Relaxed structures from a DFT study of C on Zr's site in ZrSiO4 (I41/amd)

They can include metastable forms and reference structures, such as a clean host or a free molecule. Learned potentials proposed many of the starting structures, and made any amorphous part.

A periodic cell (CO168Si42Zr41, charge -3, atomic moments summing to 0.6 μB), relaxed in r2SCAN:
252
Lattice="-13.2452 0 5.988 -6.6226 -13.2452 0 3.3113 3.3113 14.9701" pbc="T T T"
O -4.426 -8.234 0.407
Si -3.326 -4.966 0.749
O -6.624 -10.454 1.138
O -6.622 -12.897 1.259
O -9.94 -12.833 1.805
C -6.617 -7.325 1.751
O -3.311 -6.158 1.848
O -3.32 -3.735 1.809
Si -6.622 -11.597 2.24
Zr -3.302 -1.655 2.244
Si -6.622 -4.784 2.327
O -5.406 -1.663 2.662
O -1.227 -1.686 2.683
O -8.129 -8.514 3.057
O -5.104 -8.524 3.067
O -12.042 -11.628 3.313
O -7.844 -11.597 3.332
O -7.857 -4.9 3.33
O -5.388 -4.903 3.331
Si -6.617 -8.245 3.582
Zr -9.936 -11.572 3.738
Zr -9.966 -4.986 3.747
Si -6.621 -1.655 3.741
Zr -3.279 -4.989 3.753
O -10.141 -9.559 4.242
O -10.028 -7.032 4.199
O -3.209 -7.034 4.204
O -9.942 -2.878 4.159
O -3.309 -2.883 4.169
O -3.317 -0.441 4.16
O -13.201 -9.497 4.794
O -6.621 -9.467 4.834
O -13.206 -7.037 4.796
O -6.618 -7.032 4.758
O -6.618 -2.878 4.812
O -6.629 -0.44 4.813
O -0.001 -0.433 4.814
Zr -13.244 -11.577 5.227
Zr -6.621 -11.522 5.212
Si -9.97 -8.288 5.22
Zr -13.255 -4.956 5.241
Si -9.933 -1.661 5.234
Si -3.312 -1.657 5.231
Zr -6.62 -4.998 5.267
O -17.747 -11.612 5.654
O -15.319 -11.597 5.661
O -11.171 -11.648 5.675
O -8.72 -11.579 5.66
O -8.72 -4.966 5.666
O -4.522 -4.97 5.671
O -11.165 -4.934 5.674
O -2.076 -4.941 5.682
O -15.238 -8.28 6.222
O -8.732 -8.281 6.281
O -4.503 -8.281 6.29
O -11.155 -8.249 6.347
O -11.146 -1.668 6.311
O -8.71 -1.668 6.304
O -4.531 -1.657 6.306
O -2.094 -1.653 6.307
Zr -6.618 -8.289 6.642
Si -16.54 -11.605 6.734
Si -9.939 -11.592 6.724
Zr -13.241 -8.273 6.737
Si -9.937 -4.958 6.736
Si -3.305 -4.962 6.745
Zr -6.626 -1.657 6.731
Zr -13.247 -1.629 6.724
O -6.624 -6.189 7.148
O -13.233 -10.378 7.156
O -6.621 -10.358 7.161
O -13.241 -6.172 7.158
O -6.621 -3.751 7.164
O -13.253 -3.74 7.151
O -6.629 0.425 7.16
O 0.004 0.444 7.155
O -16.491 -10.41 7.823
O -9.945 -10.37 7.796
O -9.935 -6.174 7.809
O -3.306 -6.177 7.817
O -9.924 -3.742 7.813
O -3.314 -3.737 7.808
O -9.927 0.413 7.798
O -3.3 0.438 7.799
Si -13.243 -11.597 8.226
Si -6.619 -11.582 8.222
Zr -16.595 -8.307 8.184
Zr -9.929 -8.268 8.21
Zr -3.316 -8.268 8.228
Si -13.237 -4.953 8.227
Si -6.62 -4.976 8.232
Zr -9.941 -1.651 8.235
Zr -3.309 -1.65 8.221
O -14.443 -8.269 8.626
O -7.847 -8.27 8.63
O -5.401 -8.274 8.636
O -1.217 -1.642 8.65
O -12.008 -8.275 8.681
O -12.015 -1.687 8.673
O -7.842 -1.662 8.652
O -5.403 -1.65 8.652
O -18.645 -11.597 9.322
O -14.448 -11.616 9.312
O -12.018 -11.59 9.293
O -12.017 -4.956 9.3
O -7.839 -4.969 9.302
O -5.4 -4.969 9.296
O -14.448 -4.943 9.31
O -1.218 1.659 9.293
O 1.223 1.666 9.297
Zr -16.555 -11.567 9.735
Zr -9.931 -11.571 9.708
Si -13.252 -8.274 9.723
Si -6.626 -8.274 9.699
Zr -9.923 -4.963 9.729
Si -13.244 -1.651 9.731
Si -6.624 -1.654 9.723
Si 0.003 -1.642 9.721
Zr -3.31 -4.963 9.758
O -9.923 -9.49 10.145
O -3.311 -2.846 10.136
O -3.313 -0.41 10.118
O -16.337 -9.562 10.244
O -3.311 -7.055 10.16
O -9.928 -7.047 10.15
O -9.922 -2.873 10.164
O -9.923 -0.435 10.151
O -13.249 -9.493 10.802
O -6.644 -9.497 10.773
O -13.251 -7.053 10.801
O -6.627 -7.055 10.779
O -13.239 -2.87 10.811
O -6.624 -2.872 10.795
O -6.626 -0.435 10.795
O 0.014 -0.419 10.788
Zr -13.25 -11.587 11.219
Si -16.511 -8.287 11.217
Si -9.929 -8.27 11.216
Si -3.311 -8.28 11.235
Zr -13.238 -4.96 11.23
Zr -6.599 -4.972 11.238
Si -9.927 -1.646 11.226
Si -3.312 -1.62 11.193
Zr 0.005 1.672 11.217
O -11.152 -4.957 11.639
O -4.529 -4.918 11.628
O -2.096 -4.918 11.627
O -4.53 1.671 11.635
O -2.094 1.667 11.635
O -17.765 -11.585 11.656
O -15.314 -11.649 11.677
O -8.715 -4.959 11.655
O 2.093 1.682 11.652
O -4.543 -1.576 12.249
O -2.08 -1.57 12.248
O -11.154 -8.277 12.283
O -8.714 -8.266 12.29
O -4.562 -8.326 12.255
O -15.32 -8.246 12.339
O -11.147 -1.641 12.297
O -8.709 -1.647 12.302
Zr -13.25 -8.272 12.725
Zr -6.6 -8.268 12.712
Si -9.939 -4.955 12.721
Zr -6.621 -1.665 12.717
Zr -0.003 -1.661 12.716
Zr -13.241 -1.632 12.71
Si -9.926 1.65 12.725
Si -3.312 1.672 12.707
Si -3.311 -4.932 12.754
O -13.243 -10.37 13.146
O -6.64 -10.375 13.133
O -6.611 -6.175 13.136
O -6.624 -3.741 13.135
O -0.003 0.435 13.142
O -13.234 -6.174 13.15
O -13.236 -3.734 13.15
O -6.608 0.432 13.152
O -3.313 -6.282 13.574
O -3.311 -3.597 13.633
O -16.539 -10.371 13.791
O -9.939 -10.352 13.779
O -9.979 -6.185 13.777
O -9.97 -3.727 13.78
O -9.94 0.437 13.807
O -3.314 0.458 13.778
Zr -3.312 -1.681 14.118
Zr -9.934 -8.257 14.206
Si -13.244 -4.953 14.224
Si -6.631 -4.957 14.238
Zr -9.932 -1.651 14.223
Si -6.621 1.655 14.217
Si -0.005 1.657 14.212
Zr -3.313 -8.126 14.296
O -12.026 -8.274 14.637
O -7.864 -8.287 14.638
O -5.436 -8.301 14.628
O -7.832 -1.655 14.645
O -5.383 -1.662 14.65
O -12.023 -1.641 14.638
O -14.459 -8.275 14.655
O -1.243 -1.661 14.652
O -7.947 -4.973 15.198
O -14.471 -4.955 15.284
O -12.034 -4.954 15.302
O 1.209 1.648 15.288
O -7.84 1.656 15.289
O -5.399 1.663 15.286
O -1.23 1.661 15.278
O -5.511 -4.928 15.369
Si -13.239 -8.274 15.721
Si -6.64 -8.295 15.71
Zr -9.94 -4.96 15.726
Si -6.61 -1.651 15.718
Zr -9.934 1.678 15.72
Zr -3.31 1.684 15.692
O -16.556 -9.49 16.123
O -9.948 -9.496 16.134
O -9.949 -7.061 16.136
O -9.947 -2.852 16.137
O -9.937 -0.417 16.145
O -3.311 -0.419 16.109
O -3.313 -2.831 16.241
O -13.218 -9.501 16.781
O -13.237 -7.05 16.785
O -6.687 -7.099 16.798
O -13.246 -2.858 16.783
O -6.621 -2.844 16.814
O -6.619 -0.416 16.774
Si -9.946 -8.278 17.211
Zr -13.264 -4.962 17.231
Zr -6.578 -4.997 17.161
Si -9.945 -1.637 17.213
Zr -6.628 1.665 17.218
O -8.729 -4.951 17.595
O -4.526 1.644 17.632
O -8.718 1.68 17.641
O -11.164 -4.956 17.657
O -15.307 -8.326 18.246
O -11.163 -8.271 18.282
O -11.164 -1.645 18.284
O -8.728 -1.626 18.286
Zr -13.27 -8.266 18.718
Si -9.916 -4.955 18.701
Si -9.936 1.701 18.726
O -13.265 -6.173 19.133
O -13.252 -3.735 19.126
O -6.606 2.868 19.132
O -9.943 0.447 19.766
O -9.934 2.901 19.809
Si -13.243 -4.952 20.23
O -12.042 -1.657 20.631

A periodic cell (CO168Si42Zr41, charge -1, atomic moments summing to 0.7 μB), relaxed in r2SCAN:
252
Lattice="-13.2452 0 5.988 -6.6226 -13.2452 0 3.3113 3.3113 14.9701" pbc="T T T"
O -4.449 -8.32 0.344
Si -3.286 -4.954 0.753
O -6.915 -10.268 0.982
O -6.635 -12.698 1.141
O -9.93 -12.817 1.82
O -3.282 -6.154 1.838
O -3.287 -3.725 1.819
Si -6.697 -11.462 2.198
Si -6.616 -4.946 2.246
Zr -3.319 -1.658 2.256
O -5.395 -1.605 2.689
O -1.208 -1.623 2.666
O -7.959 -8.311 2.856
O -5.304 -8.302 2.869
O -5.44 -11.414 3.212
O -12.035 -11.604 3.321
O -7.877 -11.504 3.29
O -7.831 -4.941 3.347
O -5.397 -4.949 3.341
Si -6.627 -8.258 3.735
Zr -3.308 -4.977 3.748
Zr -9.962 -11.589 3.75
Zr -9.909 -4.968 3.756
Si -6.623 -1.635 3.75
O -10.016 -9.511 4.215
O -9.996 -7.048 4.211
O -3.268 -7.021 4.205
O -9.929 -2.865 4.174
O -3.301 -2.864 4.171
O -3.298 -0.427 4.179
O -13.212 -9.511 4.805
O -13.195 -7.058 4.805
O -6.639 -7.042 4.844
O -6.619 -2.854 4.824
O -6.626 -0.422 4.833
O 0.012 -0.39 4.795
O -6.646 -9.474 4.861
Zr -6.636 -11.534 5.233
Zr -13.231 -4.991 5.241
Zr -6.608 -4.968 5.235
Si -3.303 -1.651 5.248
Si -9.939 -1.646 5.245
Zr -13.254 -11.582 5.252
Si -9.961 -8.277 5.271
O -15.363 -11.604 5.65
O -11.164 -11.609 5.677
O -8.721 -11.585 5.663
O -17.82 -11.546 5.67
O -8.707 -4.959 5.68
O -11.145 -4.943 5.677
O -4.518 -4.947 5.683
O -2.07 -4.936 5.683
O -15.244 -8.251 6.236
O -8.731 -8.274 6.327
O -4.525 -8.275 6.308
O -4.521 -1.652 6.324
O -11.164 -1.647 6.314
O -8.72 -1.644 6.32
O -2.08 -1.65 6.318
O -11.162 -8.276 6.359
Si -16.578 -11.58 6.729
Si -9.938 -11.592 6.741
Zr -6.628 -8.266 6.721
Si -9.927 -4.957 6.748
Si -3.295 -4.954 6.745
Zr -6.616 -1.656 6.74
Zr -13.263 -8.273 6.764
Zr -13.243 -1.671 6.762
O -13.25 -10.379 7.164
O -6.629 -10.37 7.167
O -13.22 -6.168 7.17
O -6.611 -6.183 7.175
O -13.232 -3.728 7.181
O -6.615 -3.739 7.168
O -6.632 0.431 7.174
O 0.001 0.44 7.159
O -16.509 -10.381 7.81
O -9.938 -10.375 7.817
O -9.93 -6.174 7.825
O -3.294 -6.179 7.813
O -9.928 -3.736 7.822
O -3.294 -3.744 7.832
O -9.967 0.437 7.795
O -3.308 0.433 7.811
Si -13.252 -11.592 8.241
Zr -16.685 -8.264 8.166
Zr -9.95 -8.277 8.244
Zr -3.316 -8.282 8.207
Si -13.232 -4.956 8.247
Si -6.609 -4.96 8.234
Zr -9.923 -1.643 8.24
Si -0.004 1.654 8.235
Zr -3.301 -1.656 8.252
O -14.486 -8.268 8.644
O -12.033 -8.273 8.693
O -7.851 -8.285 8.657
O -5.401 -8.293 8.654
O -7.836 -1.663 8.668
O -5.395 -1.666 8.672
O -1.205 -1.657 8.659
O -12.026 -1.629 8.653
O -14.469 -11.6 9.314
O -12.03 -11.589 9.312
O -12.012 -4.954 9.323
O -7.827 -4.96 9.311
O -5.388 -4.962 9.307
O -14.444 -4.942 9.323
O -1.222 1.647 9.31
O 1.217 1.654 9.305
Zr -16.561 -11.549 9.707
Si -13.286 -8.271 9.73
Si -6.626 -8.292 9.717
Zr -9.92 -4.959 9.738
Zr -3.288 -4.978 9.737
Si -6.616 -1.661 9.745
Si 0.016 -1.664 9.73
Si -13.239 -1.624 9.735
Zr -3.316 1.648 9.738
O -3.316 -7.075 10.127
O -9.936 -0.424 10.15
O -3.3 -0.445 10.138
O -16.502 -9.517 10.186
O -9.943 -9.5 10.162
O -9.928 -7.051 10.165
O -9.924 -2.865 10.16
O -3.29 -2.891 10.198
O -13.267 -9.49 10.811
O -6.627 -9.511 10.795
O -13.263 -7.051 10.813
O -6.621 -7.072 10.788
O -6.612 -2.884 10.821
O -13.232 -2.844 10.809
O -6.633 -0.435 10.805
O 0.03 -0.438 10.793
Si -16.549 -8.271 11.213
Si -9.945 -8.277 11.227
Si -3.315 -8.285 11.197
Zr -13.238 -4.958 11.239
Zr -6.595 -4.978 11.211
Si -9.916 -1.641 11.229
Zr -0.007 1.634 11.226
Zr -6.631 1.656 11.232
Si -3.297 -1.641 11.25
O -17.791 -11.593 11.623
O -4.512 -5.046 11.637
O 2.095 1.638 11.647
O -15.343 -11.602 11.652
O -2.081 -5.094 11.705
O -11.128 -4.964 11.669
O -8.68 -4.954 11.661
O -4.531 1.643 11.657
O -2.094 1.641 11.657
O -15.34 -8.272 12.314
O -11.159 -8.263 12.304
O -8.721 -8.285 12.295
O -4.529 -8.304 12.282
O -11.139 -1.652 12.3
O -8.697 -1.657 12.304
O -4.547 -1.575 12.271
O -2.05 -1.59 12.274
Zr -13.256 -8.273 12.723
Zr -6.649 -8.316 12.7
Si -9.9 -4.967 12.732
Si -3.317 -4.882 12.73
Zr -6.58 -1.651 12.743
Zr -0.002 -1.665 12.731
Zr -13.234 -1.642 12.728
Si -3.313 1.636 12.737
Si -9.95 1.651 12.705
O -6.619 -10.383 13.143
O -6.609 -6.232 13.113
O -6.636 0.443 13.149
O 0.027 0.437 13.148
O -13.244 -10.366 13.153
O -13.231 -6.179 13.161
O -6.466 -3.789 13.195
O -13.221 -3.74 13.16
O -3.339 -3.586 13.59
O -16.573 -10.379 13.784
O -9.935 -10.361 13.782
O -9.877 -6.184 13.808
O -9.883 -3.754 13.811
O -9.948 0.433 13.786
O -3.306 0.442 13.83
O -3.514 -6.129 13.9
Zr -3.324 -8.407 14.143
Zr -9.943 -8.285 14.222
Si -6.523 -5.05 14.2
Si -13.215 -4.961 14.236
Zr -9.916 -1.658 14.219
Si 0.011 1.648 14.226
Si -6.625 1.658 14.224
Zr -3.292 -1.71 14.313
O -14.468 -8.281 14.646
O -7.85 -8.287 14.64
O -5.426 -8.311 14.612
O -12.01 -1.663 14.643
O -5.415 -1.603 14.639
O -1.175 -1.62 14.638
O -12.027 -8.278 14.65
O -7.836 -1.683 14.661
C -3.916 -5.808 15.211
O -5.21 -5.341 15.255
O -14.437 -4.964 15.313
O -11.984 -4.969 15.297
O -7.669 -4.968 15.322
O -7.849 1.652 15.292
O -5.412 1.667 15.303
O -1.204 1.668 15.299
O 1.24 1.669 15.29
Si -13.25 -8.283 15.717
Si -6.634 -8.293 15.715
Zr -9.878 -4.966 15.724
Si -6.608 -1.669 15.73
Zr -9.936 1.645 15.703
Zr -3.308 1.658 15.717
O -16.544 -9.516 16.137
O -9.941 -9.484 16.135
O -9.92 -7.051 16.146
O -9.911 -2.882 16.143
O -3.326 -2.767 16.102
O -9.925 -0.444 16.138
O -3.295 -0.332 16.232
O -13.264 -9.497 16.796
O -13.24 -7.064 16.788
O -6.637 -7.079 16.799
O -13.235 -2.886 16.784
O -6.563 -2.899 16.791
O -6.626 -0.446 16.804
Si -9.936 -8.274 17.214
Zr -13.218 -4.97 17.236
Si -9.918 -1.662 17.217
Zr -6.614 1.65 17.218
Zr -6.562 -4.98 17.303
O -11.125 -4.968 17.636
O -8.698 -4.971 17.624
O -8.712 1.633 17.638
O -4.541 1.701 17.661
O -15.359 -8.251 18.289
O -11.157 -8.276 18.284
O -11.138 -1.665 18.285
O -8.694 -1.653 18.283
Zr -13.233 -8.262 18.704
Si -9.906 -4.973 18.714
Si -9.932 1.6 18.7
O -13.196 -6.19 19.122
O -13.235 -3.758 19.116
O -6.655 2.888 19.147
O -9.929 0.414 19.797
O -9.93 2.831 19.775
Si -13.221 -4.97 20.22
O -11.994 -1.658 20.643

A periodic cell (CO168Si42Zr41, charge +3, atomic moments summing to 0.9 μB), relaxed in r2SCAN:
252
Lattice="-13.2452 0 5.988 -6.6226 -13.2452 0 3.3113 3.3113 14.9701" pbc="T T T"
O -4.714 -8.6 0.485
Si -3.362 -4.989 0.769
O -6.605 -12.634 1.12
O -6.237 -10.124 1.263
C -5.503 -9.083 1.383
O -9.877 -12.792 1.801
O -3.325 -6.25 1.807
O -3.338 -3.766 1.837
Zr -3.286 -1.625 2.223
Si -6.549 -11.567 2.3
O -5.433 -8.453 2.54
O -1.201 -1.61 2.645
O -5.379 -1.471 2.591
Si -6.627 -4.263 2.737
O -7.965 -8.288 2.81
O -12.028 -11.611 3.329
O -7.806 -11.463 3.272
O -7.863 -5.123 3.292
O -5.368 -5.111 3.265
Si -6.609 -1.56 3.629
Zr -9.929 -11.56 3.722
Zr -9.96 -4.988 3.737
Si -6.744 -8.336 3.76
Zr -3.305 -4.936 3.755
O -6.615 -3.147 4.096
O -3.34 -2.851 4.149
O -9.984 -9.516 4.184
O -3.284 -7.067 4.179
O -9.98 -7.037 4.181
O -9.875 -2.879 4.155
O -3.299 -0.417 4.16
O -13.244 -9.488 4.822
O -6.539 -9.535 4.811
O -13.252 -7.064 4.842
O -6.485 -7.122 4.795
O -0.006 -0.41 4.799
O -6.616 -0.578 4.89
Zr -13.222 -11.573 5.235
Si -9.913 -8.276 5.216
Zr -13.261 -4.956 5.249
Si -9.893 -1.671 5.238
Si -3.325 -1.636 5.234
Zr -6.601 -11.606 5.276
Zr -6.628 -5.128 5.294
O -8.696 -11.582 5.641
O -17.75 -11.581 5.673
O -15.304 -11.587 5.675
O -11.151 -11.596 5.664
O -8.7 -4.978 5.668
O -4.539 -4.956 5.661
O -11.162 -4.948 5.668
O -2.102 -4.943 5.656
O -11.117 -8.271 6.319
O -8.661 -8.267 6.265
O -4.501 -8.281 6.332
O -8.662 -1.7 6.307
O -4.565 -1.685 6.294
O -11.124 -1.649 6.305
O -2.106 -1.644 6.311
O -15.428 -8.31 6.368
Si -16.523 -11.592 6.746
Si -9.914 -11.583 6.72
Zr -13.155 -8.254 6.708
Si -9.935 -4.961 6.731
Si -3.313 -4.949 6.739
Zr -13.229 -1.643 6.729
Zr -6.579 -8.323 6.768
Zr -6.612 -1.575 6.856
O -6.618 -3.726 7.065
O -6.602 -10.385 7.166
O -13.227 -10.33 7.153
O -13.26 -6.175 7.161
O -6.616 -6.184 7.168
O -13.259 -3.726 7.159
O 0.009 0.43 7.167
O -6.608 0.483 7.178
O -16.547 -10.355 7.831
O -9.899 -10.359 7.79
O -9.922 -6.18 7.801
O -3.313 -6.171 7.807
O -9.937 -3.737 7.8
O -3.314 -3.729 7.81
O -9.889 0.438 7.817
O -3.302 0.441 7.79
Si -13.216 -11.532 8.243
Zr -9.873 -8.265 8.221
Zr -3.273 -8.271 8.239
Si -13.252 -4.949 8.232
Si -6.624 -4.915 8.208
Zr -9.935 -1.663 8.237
Zr -3.288 -1.639 8.232
Si 0.018 1.642 8.246
Zr -16.295 -8.256 8.366
O -11.949 -8.255 8.648
O -7.801 -8.277 8.641
O -12.027 -1.6 8.636
O -14.343 -8.258 8.677
O -5.375 -8.28 8.656
O -1.217 -1.666 8.672
O -7.831 -1.628 8.679
O -5.4 -1.621 8.68
O -18.585 -11.582 9.324
O -11.998 -11.554 9.304
O -14.438 -11.537 9.309
O -14.477 -4.969 9.299
O -12.029 -4.944 9.295
O -7.843 -4.906 9.275
O -5.406 -4.908 9.278
O -1.204 1.655 9.306
O 1.237 1.656 9.311
Zr -9.91 -11.564 9.713
Si -6.593 -8.267 9.732
Zr -9.939 -4.954 9.719
Zr -3.325 -4.94 9.717
Si -13.24 -1.632 9.722
Zr -16.498 -11.617 9.759
Si -13.115 -8.252 9.762
Si 0 -1.661 9.754
Si -6.617 -1.627 9.764
O -9.896 -9.475 10.146
O -9.898 -7.037 10.141
O -9.951 -2.858 10.143
O -3.301 -0.408 10.139
O -16.513 -9.479 10.167
O -3.299 -7.041 10.165
O -3.317 -2.85 10.164
O -9.926 -0.432 10.156
O -13.183 -9.476 10.809
O -6.615 -9.485 10.8
O -13.192 -7.028 10.807
O -6.6 -7.034 10.783
O -13.248 -2.855 10.786
O -6.614 -2.848 10.819
O -6.625 -0.401 10.813
O 0 -0.437 10.82
Zr -13.216 -11.565 11.241
Si -9.902 -8.252 11.217
Si -3.292 -8.292 11.197
Zr -13.24 -4.945 11.226
Zr -6.648 -4.944 11.227
Si -9.944 -1.651 11.232
Si -3.316 -1.616 11.216
Zr 0.021 1.669 11.225
Si -16.525 -8.275 11.266
O -11.161 -4.937 11.634
O -8.727 -4.935 11.639
O -4.51 1.692 11.644
O -2.067 1.688 11.645
O -17.752 -11.591 11.658
O -15.316 -11.584 11.653
O -4.548 -4.939 11.658
O -2.108 -4.936 11.664
O 2.106 1.659 11.655
O -15.298 -8.26 12.311
O -4.515 -8.331 12.264
O -11.125 -8.248 12.288
O -8.687 -8.239 12.293
O -11.168 -1.634 12.297
O -8.722 -1.648 12.299
O -4.531 -1.582 12.3
O -2.114 -1.595 12.317
Zr -13.206 -8.254 12.74
Zr -6.608 -8.249 12.716
Si -3.334 -5.109 12.699
Si -9.948 -4.928 12.714
Zr -13.249 -1.657 12.73
Zr -6.647 -1.641 12.732
Zr -0.019 -1.645 12.749
Si -9.911 1.66 12.731
Si -3.289 1.736 12.698
O -6.587 -10.357 13.145
O -13.239 -10.349 13.146
O -13.248 -6.164 13.149
O -6.638 -6.159 13.122
O -13.256 -3.735 13.144
O -6.635 -3.723 13.137
O -6.606 0.454 13.147
O 0 0.433 13.156
O -3.289 -6.302 13.704
O -3.322 -3.654 13.7
O -16.532 -10.361 13.791
O -9.91 -10.302 13.776
O -9.963 -6.149 13.781
O -9.963 -3.71 13.785
O -9.917 0.444 13.805
O -3.299 0.526 13.799
Zr -3.288 -8.297 14.114
Zr -9.906 -8.2 14.205
Si -13.255 -4.95 14.225
Si -6.654 -4.946 14.22
Zr -9.939 -1.641 14.231
Zr -3.345 -1.471 14.175
Si -6.614 1.675 14.215
Si 0.023 1.669 14.211
O -7.805 -8.262 14.628
O -12.003 -8.25 14.641
O -7.828 -1.617 14.64
O -14.439 -8.254 14.654
O -5.347 -8.208 14.651
O -12.034 -1.663 14.66
O -1.315 -1.672 14.713
O -5.372 -1.646 14.669
O -3.447 -3.678 15.063
O -7.925 -4.959 15.238
O -14.477 -4.95 15.302
O -12.049 -4.943 15.311
O -5.497 -4.938 15.328
O -7.826 1.666 15.296
O -5.383 1.678 15.268
O -1.201 1.668 15.276
O 1.24 1.662 15.291
Si -13.218 -8.261 15.72
Si -6.587 -8.251 15.704
Zr -9.947 -4.928 15.719
Si -6.615 -1.636 15.723
Zr -9.919 1.656 15.715
Zr -3.3 1.794 15.667
O -16.532 -9.496 16.109
O -9.91 -9.416 16.098
O -9.953 -2.852 16.149
O -9.939 -7.006 16.159
O -9.945 -0.423 16.156
O -3.33 -0.389 16.212
O -13.22 -9.485 16.787
O -6.655 -7.056 16.795
O -13.225 -7.05 16.806
O -13.263 -2.871 16.845
O -6.697 -2.842 16.796
O -6.58 -0.413 16.791
Si -9.923 -8.233 17.21
Zr -13.266 -4.97 17.207
Zr -6.603 -4.944 17.155
Si -9.956 -1.642 17.228
Zr -6.624 1.668 17.198
O -8.745 -4.944 17.626
O -8.697 1.657 17.646
O -4.524 1.844 17.559
O -11.213 -4.932 17.698
O -15.311 -8.34 18.254
O -11.131 -8.29 18.3
O -11.177 -1.666 18.309
O -8.744 -1.63 18.308
Zr -13.226 -8.316 18.708
Si -9.943 -4.953 18.708
Si -9.92 1.645 18.71
O -6.594 2.873 19.148
O -13.298 -6.227 19.168
O -13.444 -3.771 19.287
O -9.93 0.438 19.798
O -9.911 2.86 19.792
Si -13.275 -5.047 20.233
O -12.084 -1.663 20.639

A periodic cell (CO64Si16Zr15, charge -2), relaxed in r2SCAN with forces of up to 0.27 eV/Å left:
96
Lattice="6.6226 -6.6226 5.988 6.6226 6.6226 5.988 -6.6226 -6.6226 5.988" pbc="T T T"
O -1.216 -1.705 2.658
O 1.227 -1.707 2.657
Si 0.006 -1.688 3.729
Zr 3.292 1.662 3.722
O 3.32 -2.877 4.136
O 3.265 -0.433 4.136
O 0.007 -2.938 4.753
O 0.009 -0.449 4.772
Zr 0.005 -5.004 5.208
Si 3.272 -1.655 5.225
O -4.5 -4.975 5.646
O -2.068 -4.963 5.643
O 2.078 -4.963 5.641
O 4.511 -4.978 5.645
O 4.552 1.644 5.648
O 2.103 1.658 5.654
O 2.002 -1.699 6.231
O 4.419 -1.586 6.329
C 6.624 -0.869 6.377
Si -3.291 -4.966 6.716
Si 3.302 -4.966 6.715
Zr 0.006 -1.652 6.737
Si 3.324 1.656 6.72
Zr 6.628 4.991 6.735
O 6.623 0.424 6.943
O 0.005 -6.18 7.137
O 6.625 -3.855 7.109
O 6.628 2.825 7.125
O 0.006 -3.751 7.151
O 6.631 -6.286 7.251
O -3.304 -6.192 7.783
O 3.313 -6.191 7.783
O -3.269 -3.768 7.807
O 3.282 -3.768 7.806
O 3.302 0.451 7.796
O 3.322 2.883 7.782
Zr -3.307 -8.279 8.228
Zr 3.317 -8.277 8.23
Si 0.005 -4.969 8.203
Si 6.628 -4.979 8.223
Zr 3.422 -1.655 8.174
Si 6.627 1.594 8.18
O -1.224 -1.614 8.643
O 1.235 -1.612 8.643
O -1.213 -8.157 8.692
O 1.224 -8.156 8.692
O 5.29 -1.648 8.865
O 7.967 -1.648 8.865
O 5.404 1.553 9.224
O 7.852 1.551 9.222
O -1.202 -4.988 9.295
O 1.213 -4.988 9.295
O 5.411 -4.973 9.315
O 7.845 -4.968 9.315
Zr 3.341 -4.961 9.711
Si 6.628 -1.681 9.715
Si 0.005 -1.567 9.697
Zr 3.283 1.631 9.712
Zr 9.974 1.631 9.709
Si 0.005 -8.317 9.761
O 3.315 -9.5 10.122
O 3.368 -7.056 10.125
O 3.259 -2.911 10.183
O 9.997 -2.911 10.184
O 3.274 -0.423 10.18
O 9.982 -0.423 10.18
O 0.007 -9.658 10.556
O 6.627 -2.894 10.837
O 0.005 -2.82 10.761
O 6.628 -0.456 10.833
O 0.005 -0.401 10.825
O 0.002 -7.092 10.958
Zr 0.005 -4.821 11.14
Si 3.364 -8.279 11.213
Zr 6.627 -4.967 11.219
Si 3.308 -1.664 11.214
Si 9.948 -1.664 11.214
Zr 0.006 -11.494 11.307
O 2.08 -4.98 11.638
O 4.53 -4.963 11.641
O 4.636 -8.319 12.215
O 2.219 -8.218 12.318
O 2.094 -1.671 12.301
O 4.531 -1.664 12.296
O 8.725 -1.664 12.297
O 11.162 -1.67 12.302
Si 3.309 -4.966 12.708
Zr 6.627 -1.649 12.711
O 6.628 -6.161 13.106
O 6.629 -3.721 13.192
O 3.333 -6.173 13.783
O 3.312 -3.74 13.77
Zr 3.212 -8.278 14.162
Si 6.628 -4.976 14.226
O 5.385 -5.033 15.253
O 7.873 -5.033 15.251
